Simulation summary

Sn2PdAu [P-3m1], (11-20) slab, film thickness 8.5 Å by PET-OMat-S (machine-learned potential) -> surface energy 0.6 J/m2
GaPd2 [Pnma], (001) slab, film thickness 7.8 Å by PBEsol -> mean distance to the nearest neighbour 2.514 Å, distance between the film's outermost nuclei 6.431 Å, shortest distance between two atoms 2.442 Å
PbSi9 [R3m], (11-20) surface, 7.9 Å film by PBE -> work function 4.6 eV
MoWTe4 [Pm] by LDA (VWN) -> calculated band gap 0.0 eV
cubic strontium difluoride, (111) slab, film thickness 10.1 Å by PET-MAD-S 1.6+D3(BJ) (machine-learned potential) -> surface energy 0.5 J/m2; vs experiment: surface energy 0.42 J/m² (single crystal, (111) face, cleavage)
LuYN2 [P4/mmm], (110) slab, film thickness 7.1 Å by PBE (remark: doubtful: it includes the strain energy of another functional's geometry) -> surface energy 1.0 J/m2
Cd6Ca2SiGe [P4mm] by PBE (remark: doubtful: it includes the strain energy of another functional's geometry) -> energy of mixing from CaCd3Si and CaCd3Ge in the P4/nmm structure 0.302 meV/atom
VNbCN [P3m1], (11-20) surface, 7.3 Å film by PBE -> density of states within about 0.2 eV of the Fermi level 0.817 states/eV per atom
NbSi2C3 [P3m1], (11-20) slab, film thickness 4.7 Å by PBEsol -> work function 4.5 eV
TaCu3Se2S2 [Cmm2] by r2SCAN -> calculated band gap 1.9 eV
ZrHfGeSiO8 [I-4], neutral zirconium on the hafnium site, supercell size: 48 atoms by PBEsol -> mean outward shift of the defect site's first shell of neighbours 0.015 Å, largest shift of a host atom 0.017 Å
rubidium hexafluorostannate(IV) [P-3m1], (10-10) slab, film thickness 21.4 Å by PBEsol -> ionization energy 7.1 eV
SiCO4 [C2221] by PBE -> lowest optical phonon at the zone centre (negative if imaginary) 99.06 cm⁻¹
Nb2S5 [C2], (100) slab, film thickness 19.5 Å by r2SCAN -> electron affinity 5.8 eV
Al4PAs3 [Pmm2] by HSE06@PBE -> calculated widest gap near the Fermi level 1.969 eV, calculated gap between filled and empty levels 1.969 eV
iridium, slab model of the (001) surface, approximately 10 Å thick, with Pt on the outermost Ir sites by PBEsol -> density of states within about 0.2 eV of the Fermi level 1.177 states/eV per atom
4H-zinc monosulfide, indium atom occupying a zinc lattice site (site 1 of 2), 1 out of 16 by r2SCAN+rVV10 (remark: doubtful: the moment doesn't fit the electron count, so bands are partly filled on this k-mesh) -> net spin moment of the cell 0.778 μB, largest spin moment on one atom 0.146 μB
Bi4S3Te3 [C2/m] by PET-OMAD-S+D3(BJ) (machine-learned potential) -> energy of formation -0.3 eV/atom
TiRuTe [F-43m], Se substituting for Te, 1 in 8 by r2SCAN -> substitution energy 0.2 eV
scandium orthotantalate [C2/c], neutral scandium vacancy, supercell size: 24 atoms by HSE06 -> calculated widest gap near the Fermi level 2.991 eV, calculated gap between filled and empty levels 0.000 eV, net spin moment of the cell 3 μB, largest spin moment on one atom 0.625 μB
beta-iron monoboride, (010) slab, film thickness 5.9 Å by PBE -> mean distance to the nearest neighbour 1.920 Å, distance between the film's outermost nuclei 4.351 Å, shortest distance between two atoms 1.760 Å
ZnMgO2 [P-4m2], silver atom occupying a magnesium lattice site, 1 out of 8 by r2SCAN -> calculated widest gap near the Fermi level 1.464 eV, calculated gap between filled and empty levels 0.329 eV; vs experiment: ZnMgO2 (alloy, P63mc): band gap 4.5 eV (film)
ScSi2NbTe8 [Cm] by PBEsol -> calculated band gap 0.0 eV
Ga2InP2Sb [P3m1], neutral phosphorus vacancy (next to 4 Ga), supercell size: 24 atoms by PBEsol -> mean outward shift of the defect site's first shell of neighbours -0.266 Å, largest shift of a host atom 0.598 Å